GGA-PBEsol predicts that Mg2Cd3SeTe4 (space group Cm) has a computed Eg of 0.99 eV. GGA-PBE predicts that Ta3VO10 (space group P-4) has a formation enthalpy of -2.74 eV atom⁻¹. PET-OMat-S (machine-learned potential) predicts that Hg1 Se1 Te3 Zn3 (space group R3m) has a modulus of rigidity (Hill average) of 18.44 GPa, an E_VRH of 48.13 GPa, an elastic constant C11 of 68.21 GPa, an elastic constant C12 of 27.66 GPa, an elastic constant C13 of 24.55 GPa and an elastic constant C33 of 79.98 GPa. GGA-PBEsol predicts that Hf3 O8 W1 (space group Pmmm) (+2% equibiaxial strain in (001)) has an E_strained − E_unstrained of 10.71 meV/atom and an average in-plane stress (σxx + σyy)/2 (tensile > 0) of 8.015 GPa. GGA-PBE gives Nb3TiO8 (space group C2/m) (-1.5% biaxial strain in the (001) plane) a cell parameter a of 9.569 Å, a cell length b of 5.865 Å, a c-axis lattice parameter of 4.943 Å, a density of 5.443 g/cm3, an average nearest-neighbor distance of 2.019 Å and a minimum distance from Ti to its nearest neighbors of 2.011 Å. GGA-PBE gives BaSrTi2O6 (space group Pm) (+2.4% biaxial strain in the (001) plane, other dimensions held) an E_strained − E_unstrained of 11.20 meV/atom and an average in-plane stress (σxx + σyy)/2 (tensile > 0) of 5.658 GPa. Experimentally, SiC (4H) has a band gap of 3.2 eV (approximate value). GGA-PBE gives carborundum (SiC) (space group Cm) a computed Eg of 0.00 eV. GGA-PBE predicts that ordered Cd₀.₂₅Zn₀.₇₅S (space group P3m1) (+1.6% uniaxial strain parallel to [0001]) (remark: without LO-TO splitting) has a highest Γ-point phonon frequency of 319 cm-1. GGA-PBE gives Nb1 Si4 Ti1 (space group F222) (-2.4% equibiaxial strain in (010)) a V/N of 13.9 Å^3/atom. GGA-PBE predicts that Al4P3Sb (space group R3m) (+2% uniaxial strain along [0001]) has an average transverse strain of -0.392 %. SevenNet-l3i5 (machine-learned potential) gives ordered Ta₀.₇₅Nb₀.₂₅C (space group Pm-3m) a lowest q = 0 optical phonon frequency ν_opt (minus sign if imaginary) of 103.5 cm-1. GGA-PBE gives Ge1 Hf1 Si7 Ti7 (space group Pm) (+1.5% equibiaxial strain in (001)) a density of electronic states g(E) within roughly 0.4 eV on either side of the Fermi level of 0.424 states/eV per atom. rVV10 gives Bi2 Ge1 Sb2 Se7 (space group P3m1) a V/N of 28.2 Å^3/atom. rSCAN predicts that Ge1 O8 Si2 Sn1 (space group Pmmm) has a V/N of 9.3 Å^3/atom. Measurements on InS (Pnnm) find a volume of 23.29 Å³/atom (diffraction). GGA-PBEsol predicts that indium(II) sulfide (InS) (space group Fm-3m) has a V/N of 21.8 Å^3/atom. CHGNet 0.3.0 (machine-learned potential) gives HfTiSi2 (space group P21/m) (+1.6% biaxial strain in the (001) plane, other dimensions held) an E_strained − E_unstrained of 7.322 meV/atom and an average in-plane stress (σxx + σyy)/2 (tensile > 0) of 4.487 GPa.